| Crystal | Symmetry | Case | Method | Remark | Result | observed |
|---|---|---|---|---|---|---|
| In3Al2Sb5 | Imm2 | (100) surface, 6.8 Å film | HSE06 | - | E_vac − E_VBM 5.10 eV | - |
| Cs2Hg3I8 | P1 | Se substituting for I (site 4 of 5), 1 in 16 | PBEsol | - | unit cell dimension a 7.179 Å; lattice constant b 7.665 Å; length of lattice vector c 11.61 Å; average of the 2 shortest interatomic distances from the doping site 2.570 Å; ΔV_atom/V_atom -3.120 % | - |
| tetragonal Hf2VC3 (hafnium vanadium carbide) | I4/mmm, tetragonal | - | r2SCAN | - | formation energy per atom -0.82 eV per atom | - |
| MoSSe | R3m | sheet, 2 layers | HSE06+D3 | - | computed lowest direct band-gap energy E_dir 2.122 eV; directionally averaged hole effective mass (harmonic mean) 0.981 m₀ | - |
| orthorhombic Pd2B (palladium boride) | Pnnm, orthorhombic | (001) surface plane, 6.2 Å film | LDA | doubtful: it includes the strain energy of another functional's geometry | surface energy 2.42 J m-2 | - |
| trigonal NbS (niobium sulfide) | P3m1, trigonal | lead-for-niobium substitution, 1 in 18 | AM05 | - | electronic DOS in a window of about ±0.4 eV centered on the Fermi energy 0.629 states/eV per atom | - |
| monoclinic intermetallic V5Pd7 | C2/m, monoclinic | - | optB88-vdW | - | electronic DOS in a window of about ±0.4 eV centered on the Fermi energy 1.013 states/eV per atom | - |
| SrGa2S4 | I422 | - | r2SCAN+D3(BJ) | - | absorption edge at α = 10 μm⁻¹ 4.081 eV; reflectance at 589 nm 16.94 %; n at 589 nm 2.399; optical extinction coefficient at a wavelength of 589 nm 0.000; n at 193 nm 2.913; optical extinction coefficient at a wavelength of 193 nm 1.782 | - |
| triclinic NaMoO2 (sodium molybdenum oxide) | P-1, triclinic | - | PBEsol | - | electronic DOS in a window of about ±0.4 eV centered on the Fermi energy 0.016 states/eV per atom | - |
| trigonal intermetallic BaCaPt2Ga2 | P-3m1, trigonal | hafnium-for-calcium substitution, 1 in 4 | TM | - | electronic DOS in a window of about ±0.4 eV centered on the Fermi energy 0.628 states/eV per atom | - |
| Mg4LaZn8 | C2/m | neutral Zn-on-Mg antisite (site 1 of 2), 26-atom cell | r2SCAN | - | electronic DOS in a window of about ±0.4 eV centered on the Fermi energy 0.276 states/eV per atom | - |
| chalcopyrite AgAlSe2 | - | vanadium-for-silver substitution, 10% V | BLYP | - | net spin magnetization integrated over the cell 3.926 μ_B; highest spin moment of any atom 3.370 μ_B | - |
| monoclinic Bi3O2S4Sb | Cm, monoclinic | - | PBEsol | - | computed band gap 1.23 eV | - |
| hexagonal BrCaHS | P6_3mc, hexagonal | (11-20) surface plane, 8.7 Å film | HSE06 | - | film thickness measured between the outermost atomic centers 6.978 Å; shortest nearest-neighbor distance 1.341 Å | - |
| monoclinic AgCdAlTe3 (silver cadmium aluminum telluride) | Cm, monoclinic | - | HSE06 | - | shortest nearest-neighbor distance 2.575 Å | - |
| monoclinic Cs2H5N | Cm, monoclinic | - | PBEsol | - | electron band mass 0.88 m₀ | - |
| rhombohedral intermetallic IrRhNi2Al4 | R-3m, rhombohedral | (11-20) surface plane, 8.3 Å film | vdW-DF2 | doubtful: it includes the strain energy of another functional's geometry | surface energy 0.91 J m-2 | - |
| tetragonal intermetallic NiAl8 | I4/mmm, tetragonal | tin-for-aluminum substitution (next to 11 Al and 1 Ni), 1 in 24 | HSE06 | - | electronic DOS in a window of about ±0.4 eV centered on the Fermi energy 0.320 states/eV per atom | - |
| Cu2HfP2 | P-3m1 | (10-11) surface, 8.6 Å film | HSE06 | - | computed band gap 0.00 eV | - |
| KHgS | C2/m | (001) surface, 14.2 Å film | PBEsol | - | electron affinity 1.97 eV | - |
| monoclinic intermetallic ScMn4Al8 | C2/m, monoclinic | - | r2SCAN+SOC | - | electronic DOS in a window of about ±0.4 eV centered on the Fermi energy 0.567 states/eV per atom | - |
| tetragonal intermetallic Zr5VRu4 | P4/mmm, tetragonal | (110) surface plane, 9.1 Å film | r2SCAN | doubtful | work function Φ 4.22 eV | - |
| K7NbAs4 | Pmn21 | - | DD-RSH-CAM | - | computed widest DOS gap near the Fermi level EF 2.214 eV; computed gap between the highest occupied and lowest unoccupied levels 2.214 eV | band gap = 1.8 eV |
| orthorhombic AlBiO4 (aluminum bismuth oxide) | Cmmm, orthorhombic | (100) surface plane, 9.7 Å film | r2SCAN | - | computed band gap 0.00 eV | - |
| tetragonal Cs2NiH4 (cesium nickel hydride) | I4/mmm, tetragonal | (100) surface plane, 12.2 Å film | HSE06 | - | film thickness measured between the outermost atomic centers 11.14 Å; shortest nearest-neighbor distance 1.518 Å | - |
| YNb2Fe2 | I4/mmm | neutral Nb-on-Fe antisite, 25-atom cell, from the pure elements | PBEsol | - | E_form 1.83 eV | - |
| trigonal AlAsSSi | P3m1, trigonal | sheet, 2 layers | rVV10 | doubtful | electron affinity 4.34 eV | - |
| trigonal BaYPt2P2 (barium yttrium platinum phosphide) | P-3m1, trigonal | - | r2SCAN+D3(BJ)-ATM+SOC | - | formation energy per atom -1.37 eV per atom | - |
| orthorhombic intermetallic SrLaAu3 | Cmcm, orthorhombic | (001) surface plane, 6.9 Å film | r2SCAN+rVV10 | doubtful: it includes the strain energy of another functional's geometry | surface energy 1.07 J m-2 | - |
| rhombohedral intermetallic W7Mo | R-3m, rhombohedral | neutral tungsten monovacancy (site 2 of 3), 32-atom cell | r2SCAN | doubtful | electronic DOS in a window of about ±0.4 eV centered on the Fermi energy 0.420 states/eV per atom | - |
| tetragonal Li3PS4 | I-42m, tetragonal | - | PBEsol | - | formation energy per atom -0.95 eV per atom | - |
| monoclinic intermetallic Sc3Pd7 | C2/m, monoclinic | (100) surface plane, 21.1 Å film | BEEF-vdW | - | work function Φ 3.82 eV | - |